| Compound | Symmetry | Case | Method | Remark | Result | observed |
|---|---|---|---|---|---|---|
| C15 ScAl2 | Fd-3m | +1.5% uniaxial strain along [111] | PBEsol | - | near-Fermi-level density of states (DOS, window half-width ≈ 0.2 eV) 0.608 states/eV per atom; elastic strain energy 1.927 meV per atom; uniaxial stress σ (positive in tension) 2.288 GPa | - |
| Sc2TaNbO8 | P2 | -1.5% uniaxial strain along [001] | r2SCANh | - | theoretical Eg^dir 5.108 eV | - |
| ordered Sc0.5Ga0.5N | R-3m | - | PBE | - | static εr 53.0 | - |
| Li2TiMoO6 | Pmm2 | - | HSE06 | - | theoretical electronic band gap 2.41 eV | - |
| PtSn4 | Ccce | +1.5% biaxial strain in the (001) plane | rev-vdW-DF2 | - | atomic volume 24.6 Å³/atom | unstrained PtSn4 (Ccce): volume = 23.39 Å³/atom (diffraction) |
| Fe2Co2PdPtMnNi | R3m | at 12 GPa | PBE | - | lattice parameter a 2.580 angstrom; lattice parameter c 49.33 angstrom; density ρ 11.29 g/cm³; ⟨dNN⟩ 2.470 angstrom; shortest Pd–X distance (X in the first shell) 2.580 angstrom; maximum first-shell Pd–neighbour separation r_max 2.632 angstrom | - |
| ordered In0.75Ga0.25N | Pm | - | LDA | - | theoretical Eg^dir 0.148 eV | - |
| Y2HfGeO7 | Cm | - | PBE | - | ⟨d⟩ from the Ge site to its 5 NNs 1.898 angstrom | - |
| CdZnSSe | Pmc21 | -1.2% uniaxial strain along [010] | Stillinger-Weber (force field) | - | elastic strain energy 1.039 meV per atom; uniaxial stress σ (positive in tension) -1.160 GPa | - |
| RbPbBr3 | Pm-3m | on the lattice of RbCdBr3 | PBE+D3(BJ) | without LO-TO splitting | highest optical phonon frequency at Γ 198 cm^-1 | - |
| BaHgGeSe4 | Ama2 | +5.4% shear strain between [001] and [010] | r2SCAN | - | electron effective mass m* 0.48 m_0 | - |
| ordered Ta0.5Nb0.5Ru | P4/mmm | +1.5% biaxial strain in the (100) plane | PBEsol | - | near-Fermi-level density of states (DOS, window half-width ≈ 0.2 eV) 0.869 states/eV per atom; mean in-plane stress (negative in compression) 6.542 GPa | - |
| Sr2ZrSnO6 | I4/m | - | PBEsol | - | ΔEf -2.88 eV/atom | - |
| CrOCl | - | two-dimensional (2D) nanosheet | revPBE | - | EA 4.62 eV | - |
| YGa2BN4 | Pm | - | PET-OMAD-S (machine-learned potential) | - | wavenumber of the lowest-lying optical phonon at the Brillouin zone centre (negative if imaginary) -439.9 cm^-1 | - |
| ordered NbAs0.5P0.5 | Imm2 | +1.5% shear strain between [010] and [100] | PBE | doubtful | near-Fermi-level density of states (DOS, window half-width ≈ 0.2 eV) 0.172 states/eV per atom; Fermi velocity averaged over the Fermi surface 3.111 10⁵ m/s | - |